At the HSE06+D3(BJ) level, SbSeCl (space group P63mc) shows a volume per atom of 26.7 Å³/atom.
At the DFT-PBEsol level, MgZnIn₄O₈ (space group F4̄3m) shows a volume per atom of 12.7 Å³/atom.
According to PET-MAD-S 1.6 (machine-learned potential), TaNbV₃ (space group Cm) has a volume per atom of 15.5 Å³/atom.
According to PET-OMAD-S (machine-learned potential), Mg₃BN₃ (space group P6₃/m) (under an applied pressure of 3 GPa) has a volume per atom of 9.9 Å³/atom. Measurements on Mg3BN3 (P63/mmc) at ambient pressure find a volume of 12.46 Å³/atom (diffraction).
At the DFT-HSE06 level, Ni2ScGe2 (space group I4/mmm) shows a volume per atom of 14.9 Å³/atom.
At the PBEsol+D3(BJ) level, BeCd2Te3 (space group P3m1) (+1.2% biaxial strain in the (0001) plane) shows a volume per atom of 29.1 Å³/atom.
At the DFT-r2SCAN level, PdFeOTe (space group P4/nmm) (remark: doubtful: it relaxed to a cell whose proportions differ from the given one's by over 8%) shows a volume per atom of 17.1 Å³/atom.
At the DFT-HSE06 level, BAlAs₂ (space group Pmm2) shows a volume per atom of 17.9 Å³/atom.
At the AM05 level, LaIr₂GeSi (space group I4mm) shows a volume per atom of 17.7 Å³/atom.
According to DFT-PBEsol, Ti₄WIr₃ (space group I4/mmm) has a volume per atom of 14.7 Å³/atom.
At the optB88-vdW level, Na₆H₄IBr (space group C2/m) shows a volume per atom of 20.1 Å³/atom.
At the DFT-HSE06 level, MnRh₂Ti (space group Fm3̄m) shows a volume per atom of 14.4 Å³/atom.
At the DFT-PBEsol level, CuCrO₂ (space group Cmcm) shows a volume per atom of 10.5 Å³/atom. When CuCrO2 (R-3m) is measured, the volume is 10.91 Å³/atom (diffraction).
According to DFT-PBEsol, NaAuH₂ (space group R3̄m) has a volume per atom of 14.0 Å³/atom.
According to r2SCAN+rVV10, BaSn2F6 (space group Immm) has a volume per atom of 17.3 Å³/atom.
At the DFT-PBEsol level, YScAu2Ge2 (space group P3m1) shows a volume per atom of 19.2 Å³/atom.